alpha-tin monoselenide [Pnma], sheet, N = 2 layers by r²SCAN+rVV10 -> ionization potential 4.64 eV [experiment: SnSe (orthorhombic (GeS-type, Pnma)): ionisation energy = 4.92 eV ((100) face, XPS secondary cut-off)]
InAlPAs (112̄0) surface [R3m], slab thickness = 4.1 Å by DFT-PBE -> ionization potential 5.57 eV
hexagonal lanthanum(III) chloride (0001) surface, slab thickness = 4.4 Å by DFT-HSE06 -> ionization potential 9.20 eV
zincblende boron arsenide (110) surface, slab thickness = 16.9 Å by PBE+D3(BJ) -> ionization potential 5.01 eV
Si₂CGe (010) surface [Cm], slab thickness = 3.4 Å by DFT-PBE -> ionization potential 4.85 eV
Ga₂Al₃P₂As₃ (100) surface [Imm2], slab thickness = 8.0 Å by DFT-PBE -> ionization potential 5.35 eV
zincblende gallium(III) arsenide (110) surface [F4̄3m], slab thickness = 12.1 Å by DFT-PBEsol -> ionization potential 4.91 eV [experiment: ionisation energy = 5.56 eV (single crystal, (110) face, cleaved surface, photoelectric yield)]
SiC [Pmma], (100) surface, 9.0 Å film by r²SCAN+rVV10 -> ionization potential 4.47 eV [experiment: SiC (cubic, F-43m): ionisation energy = 7 eV (photoemission threshold)]
Ag2CO3 [P21/m], (001) surface, 14.8 Å film by DFT-PBE -> ionization potential 6.31 eV
Mg₂Hg₂S₃Se (112̄0) surface [R3m], slab thickness = 4.2 Å by DFT-PBE -> ionization potential 6.04 eV
monoclinic yttrium niobate (010) surface, slab thickness = 5.5 Å by DFT-PBEsol -> ionization potential 7.11 eV
Pb4S2SeTe [C2/m], (100) surface, 14.1 Å film by DFT-r2SCAN -> ionization potential 5.54 eV
cubic gallium(III) phosphide (110) surface, slab thickness = 9.6 Å by DFT-PBEsol -> ionization potential 5.31 eV [experiment: ionisation energy = 6.01 eV ((110) face)]
GaAlN₂, (110) film, film thickness ~8 Å, {100}-oriented with respect to the parent cubic axes by DFT-HSE06 -> ionization potential 4.82 eV
Bi₂Sb₂Se₃Te₃ (010) surface [Cm], slab thickness = 8.4 Å by PBE+D3 -> ionization potential 5.13 eV
Ba₂HF₃ (112̄0) surface [R3m], slab thickness = 6.6 Å by PBE0@PBE -> ionization potential 5.04 eV
ScSbTe₃ [P2/m], sheet, N = 3 layers by DFT (LDA) -> ionization potential 5.38 eV
quartz (silicon dioxide) [P3₁21], (0001) facet, slab thickness = 9.1 Å by DFT-PBE -> ionization potential 8.34 eV [experiment: SiO2 (amorphous): ionisation energy = 9.4 eV]
BaMgC2O6 [R-3m], (11-20) surface, 7.5 Å film by DFT-PBEsol -> ionization potential 6.51 eV
wurtzite ZnS [P63mc], (11-20) surface, 11.3 Å film by HSE06@PBE -> ionization potential 6.95 eV [experiment: ZnS (phase not stated): ionisation energy = 7.5 eV (photothreshold)]
CaC2-II [C2/c], (010) surface, 6.1 Å film by DFT-PBE -> ionization potential 4.87 eV
strontium zinc tungstate (Sr₂ZnWO₆) [P2₁/c], (010) facet, slab thickness = 11.4 Å by DFT-PBEsol -> ionization potential 5.42 eV
2H-CdI2 [P-3m1], sheet, 2 layers by PBE+D3(BJ) -> ionization potential 6.25 eV
4H-zinc(II) selenide (101̄0) surface, slab thickness = 6.9 Å by DFT-r2SCAN -> ionization potential 5.89 eV [experiment: ZnSe (F-43m): ionisation energy = 6.82 eV (vacuum-cleaved surface)]
ZrTiO4 [Pmma], (100) surface, 3.9 Å film by r²SCAN+rVV10 -> ionization potential 7.37 eV
Cd₃Zn₂S₃Se₂ (112̄0) surface [R3m], slab thickness = 4.1 Å by SCAN -> ionization potential 6.14 eV
diamond-cubic germanium (111) surface, slab thickness 9.9 Å, H-passivated by DFT-PBE -> ionization potential 4.41 eV
GeSiO4 [P-421m], (001) surface, 5.6 Å film by DFT (LDA) -> ionization potential 8.35 eV
indium(III) antimonide-I (110) surface, slab thickness = 11.5 Å by WC -> ionization potential 4.42 eV [experiment: ionisation energy = 4.77 eV (single crystal, (110) face, photoelectric threshold)]
wurtzite CdTe [P63mc], (10-10) surface, 16.2 Å film by DFT-PBE -> ionization potential 5.29 eV [experiment: CdTe (F-43m): ionisation energy = 5.9 eV (photoemission threshold)]
Ca3NAs [Pnma], (001) surface, 10.0 Å film by PBEsol+D3 -> ionization potential 1.25 eV
ThOSe [P4/nmm], (100) surface, 10.0 Å film by DFT-HSE06 -> ionization potential 4.76 eV